When MgLi$_{2}$GeS$_{4}$ [I-4] is calculated with HSE, the lattice parameter a is 5.618 angstrom, the lattice constant c is 10.57 angstrom, the crystal density is 2.379 g/cm³ and the nearest-neighbor distance averaged over all atoms is 2.304 angstrom.

When SnCuNi$_{2}$ [Ama2] (at 4 GPa) is calculated with r²SCAN, the lattice parameter a is 4.223 angstrom, the b is 9.172 angstrom, the lattice constant c is 5.227 angstrom, the crystal density is 9.830 g/cm³, the nearest-neighbor distance averaged over all atoms is 2.522 angstrom and the mean Cu-site bond distance (CN = 12) is 2.612 angstrom.

We ran HSE on Ca$_{3}$BaS$_{4}$ [Cmmm] and found that its lattice parameter a is 8.353 angstrom, its b is 11.79 angstrom, its lattice constant c is 4.160 angstrom, its crystal density is 3.127 g/cm³ and its nearest-neighbor distance averaged over all atoms is 2.895 angstrom.

When Sc6TeO12 [R-3] (at 12 GPa) is calculated with HSE, the lattice parameter a is 9.076 angstrom, the lattice constant c is 8.570 angstrom, the crystal density is 4.802 g/cm³, the nearest-neighbor distance averaged over all atoms is 1.963 angstrom, the min. O–1NN distance is 1.890 angstrom and the longest O–neighbour distance in the first coordination sphere is 2.192 angstrom. In the lab, Sc6TeO12 (rhombohedral, R-3) at ambient pressure shows a = 9.245, c = 8.734 Å (298 K, powder XRD).

We ran r²SCAN on InAg$_{2}$F$_{5}$ [Cmcm] ((010) biaxial strain, ε = -0.5%) and found that its lattice parameter a is 4.211 angstrom, its b is 12.64 angstrom, its lattice constant c is 10.32 angstrom, its crystal density is 5.145 g/cm³, its nearest-neighbor distance averaged over all atoms is 2.131 angstrom and its min. F–1NN distance is 2.043 angstrom.

When DyCd$_{3}$ [I4/mmm] is calculated with GGA-PBEsol, the lattice parameter a is 5.025 angstrom, the lattice constant c is 7.018 angstrom, the crystal density is 9.367 g/cm³, the nearest-neighbor distance averaged over all atoms is 3.064 angstrom, the min. Dy–1NN distance is 3.064 angstrom and the longest Dy–neighbour distance in the first coordination sphere is 3.064 angstrom.

We ran r2SCAN+rVV10 on C$_{10}$H$_{24}$N$_{2}$NiO$_{6}$ [C2] (at 1 GPa) and found that its lattice parameter a is 9.432 angstrom, its lattice constant c is 12.62 angstrom, its crystal density is 1.595 g/cm³, its nearest-neighbor distance averaged over all atoms is 1.112 angstrom, its min. Ni–1NN distance is 2.033 angstrom and its longest Ni–neighbour distance in the first coordination sphere is 2.069 angstrom. When C10H24N2NiO6 (C2) is measured, a = 9.85, b = 6.428, c = 13.097 Å (single crystal, 150 K, single-crystal X-ray diffraction, on the paper's own axes).

When sodium hexafluoroiridate(IV) (Na$_{2}$IrF$_{6}$) [P-31m] (at 7.5 GPa) is calculated with r²SCAN (remark: doubtful: the run may have ended in a false, metastable or unconverged electronic or spin state), the lattice parameter a is 5.285 angstrom, the lattice constant c is 4.363 angstrom, the crystal density is 5.541 g/cm³, the nearest-neighbor distance averaged over all atoms is 1.982 angstrom, the min. F–1NN distance is 1.930 angstrom and the longest F–neighbour distance in the first coordination sphere is 1.930 angstrom.

We ran HSE on R-niobium pentoxide [C2/m] ((010) biaxial strain, ε = -1%) and found that its lattice parameter a is 12.71 angstrom, its b is 3.836 angstrom, its lattice constant c is 3.927 angstrom, its crystal density is 4.613 g/cm³, its nearest-neighbor distance averaged over all atoms is 1.845 angstrom and its min. O–1NN distance is 1.764 angstrom. Experiment gives unstrained Nb2O5 (phase not stated) a density of 4.47 g/cm³.

We ran GGA-PBEsol on CrLiSe$_{2}$ [P-3m1] and found that its lattice parameter a is 3.650 angstrom, its lattice constant c is 6.139 angstrom, its crystal density is 5.083 g/cm³ and its nearest-neighbor distance averaged over all atoms is 2.564 angstrom. Experiment gives CrLiSe2 (P-3m1) a = 3.654, c = 6.289 Å (300 K, neutron powder diffraction).

We ran r²SCAN on inverse Heusler GaFeTi$_{2}$ (under uniaxial strain of -1.2% in the [111] direction) and found that its lattice parameter a is 6.033 angstrom, its crystal density is 6.696 g/cm³, its nearest-neighbor distance averaged over all atoms is 2.568 angstrom, its min. Fe–1NN distance is 2.542 angstrom, its longest Fe–neighbour distance in the first coordination sphere is 2.636 angstrom and its ⟨ε$_{⊥}$⟩ is 0.476 %.

We ran GGA-PBEsol on ZnCd$_{2}$S$_{2}$Se [P3m1] (at 3 GPa) and found that its lattice parameter a is 3.981 angstrom, its lattice constant c is 9.959 angstrom, its crystal density is 5.263 g/cm³, its nearest-neighbor distance averaged over all atoms is 2.424 angstrom, its min. Zn–1NN distance is 2.379 angstrom and its longest Zn–neighbour distance in the first coordination sphere is 2.400 angstrom.

When ZnCoBa$_{2}$O$_{2}$S$_{2}$ [P3m1] ((0001) biaxial strain, ε = +1.2%) is calculated with r²SCAN, the lattice parameter a is 4.100 angstrom, the lattice constant c is 11.76 angstrom, the crystal density is 4.800 g/cm³, the nearest-neighbor distance averaged over all atoms is 2.181 angstrom, the min. O–1NN distance is 1.841 angstrom and the longest O–neighbour distance in the first coordination sphere is 1.882 angstrom.

We ran r²SCAN on Al$_{5}$Cu$_{4}$Rh [C2/m] ((010) biaxial strain, ε = +3%) and found that its lattice parameter a is 12.45 angstrom, its b is 3.955 angstrom, its lattice constant c is 6.997 angstrom, its crystal density is 5.643 g/cm³, its nearest-neighbor distance averaged over all atoms is 2.500 angstrom and its min. Cu–1NN distance is 2.466 angstrom.

We ran HSE06+D3 on C$_{7}$H$_{7}$ClO$_{4}$ [P-1] and found that its lattice parameter a is 3.773 angstrom, its b is 8.079 angstrom, its lattice constant c is 13.02 angstrom, its crystal density is 1.620 g/cm³, its nearest-neighbor distance averaged over all atoms is 1.146 angstrom and its min. Cl–1NN distance is 1.720 angstrom. In experiments on it, a = 3.729, b = 8.243, c = 13.056 Å (single crystal, 120 K, single-crystal diffraction, on the paper's own axes).

When PtTiSe$_{2}$Te$_{2}$ [P3m1] (under uniaxial strain of +1.5% in the [1-100] direction) is calculated with r2SCAN+D3(BJ), the lattice parameter a is 3.819 angstrom, the lattice constant c is 11.80 angstrom, the crystal density is 7.374 g/cm³, the nearest-neighbor distance averaged over all atoms is 2.609 angstrom, the min. Ti–1NN distance is 2.561 angstrom and the longest Ti–neighbour distance in the first coordination sphere is 2.810 angstrom.

When Ag$_{3}$Cd [Pm-3m] is calculated with r²SCAN, the lattice parameter a is 4.160 angstrom, the crystal density is 10.05 g/cm³, the nearest-neighbor distance averaged over all atoms is 2.942 angstrom and the smallest separation between any silver atom and another atom is 2.942 angstrom.

We ran r²SCAN on D8m pentatungsten trisilicide (at 12 GPa) and found that its lattice parameter a is 9.510 angstrom, its lattice constant c is 4.862 angstrom, its crystal density is 15.16 g/cm³, its nearest-neighbor distance averaged over all atoms is 2.477 angstrom, its min. W–1NN distance is 2.431 angstrom and its longest W–neighbour distance in the first coordination sphere is 3.172 angstrom. Experimentally, W5Si3 (I4/mcm) at ambient pressure has a density of 14.4 g/cm³ (298 K). Experimentally, W5Si3 (W5Si3 type, I4/mcm) at ambient pressure has a = 9.645, c = 4.97 Å.

When AuLuSi [P-6m2] (under uniaxial strain of +2.25% in the [0001] direction) is calculated with r²SCAN, the lattice parameter a is 4.261 angstrom, the lattice constant c is 7.367 angstrom, the crystal density is 11.47 g/cm³, the nearest-neighbor distance averaged over all atoms is 2.649 angstrom, the min. Lu–1NN distance is 2.935 angstrom and the longest Lu–neighbour distance in the first coordination sphere is 3.683 angstrom. In the lab, unstrained AuLuSi (P-6m2) shows a = 4.267 Å (single crystal, single-crystal diffractometry).

We ran HSE06+D3 on InSb3S2Te4 [Pm] (-2% biaxial strain in the (001) plane) and found that its lattice parameter a is 7.054 angstrom, its b is 4.039 angstrom, its lattice constant c is 10.66 angstrom, its crystal density is 5.907 g/cm³, its nearest-neighbor distance averaged over all atoms is 2.730 angstrom and its min. In–1NN distance is 2.530 angstrom.

We ran GGA-PBEsol on SnGe3S2TeSe [Cm] (at 1.5 GPa) and found that its lattice parameter a is 26.44 angstrom, its b is 3.942 angstrom, its lattice constant c is 6.797 angstrom, its crystal density is 5.718 g/cm³, its nearest-neighbor distance averaged over all atoms is 2.669 angstrom and its min. Se–1NN distance is 2.626 angstrom.

We ran GGA-PBEsol on Mn3Ge [Pm-3m] (spins parallel) and found that its lattice parameter a is 3.595 angstrom, its crystal density is 8.490 g/cm³ and its nearest-neighbor distance averaged over all atoms is 2.542 angstrom.

We ran r²SCAN on Ru$_{4}$WTi$_{5}$ [P4/mmm] (at 8 GPa) and found that its lattice parameter a is 3.044 angstrom, its lattice constant c is 15.41 angstrom, its crystal density is 9.623 g/cm³, its nearest-neighbor distance averaged over all atoms is 2.636 angstrom, its min. W–1NN distance is 2.695 angstrom and its longest W–neighbour distance in the first coordination sphere is 3.165 angstrom.

We ran rVV10 on Sn$_{4}$VTe$_{10}$ [P-3m1] (under uniaxial strain of -2% in the [11-20] direction) and found that its lattice parameter a is 4.288 angstrom, its lattice constant c is 30.51 angstrom, its crystal density is 6.287 g/cm³, its nearest-neighbor distance averaged over all atoms is 2.995 angstrom, its min. V–1NN distance is 2.824 angstrom and its longest V–neighbour distance in the first coordination sphere is 2.841 angstrom.